Within HSE06@PBE, cubic potassium borohydride [F-43m] (+2% uniaxial strain along [110], other dimensions held) is found to have a computed smallest direct gap of 7.627 eV.
Within B3LYP, orthorhombic Ba2ScTaO6 (barium scandium tantalum oxide) [Pmm2] (-3% uniaxial strain along [100]) is found to have a computed smallest direct gap of 3.519 eV. In experiments on unstrained Ba2ScTaO6 (Fm-3m), the band gap is 4.66 eV (powder, diffuse reflectance).
rutile GeO2 [P42/mnm] (-3% uniaxial strain along [001]) was studied in GLLB-SC, where its computed smallest direct gap equals 3.607 eV. Measurements on unstrained GeO2 (rutile, P42/mnm) find a band gap of 4.68 eV (10 K, optical absorption).
Within GW (G0W0 from PBE), B2 cesium chloride (+1.5% biaxial strain in the (110) plane) is found to have a computed smallest direct gap of 7.392 eV. In the lab, unstrained CsCl (CsCl type, Pm-3m) shows a band gap of 8.3 eV (mostly low-temperature values).
tetragonal ordered Sc0.8In0.2N [I4/m] was studied in DFT (PBE), where its computed smallest direct gap equals 1.510 eV.
Within DFT (PBEsol), cubic cesium lead bromide is found to have a computed smallest direct gap of 1.455 eV.
Within HSE06@PBE, cubic Cs2RbBiH6 (cesium rubidium bismuth hydride) [Fm-3m] is found to have a computed smallest direct gap of 2.750 eV.
Within PBE+D3(BJ), KNO3 [R3m] is found to have a computed smallest direct gap of 2.996 eV.
trigonal Ge2Y2Te5 [P-3m1] was studied in HSEsol, where its computed smallest direct gap equals 1.289 eV.
orthorhombic CsInCl2 (cesium indium chloride) [Cmcm] (+4.5% shear strain between [100] and [001]) was studied in HSE06@PBE, where its computed smallest direct gap equals 2.649 eV.
Within WC, ScAlN2 [P3m1] (on the lattice of GaAlN2) is found to have a computed smallest direct gap of 2.937 eV.
cubic rubidium zinc fluoride (+1.5% biaxial strain in the (111) plane) was studied in GW (G0W0 from PBE), where its computed smallest direct gap equals 7.698 eV.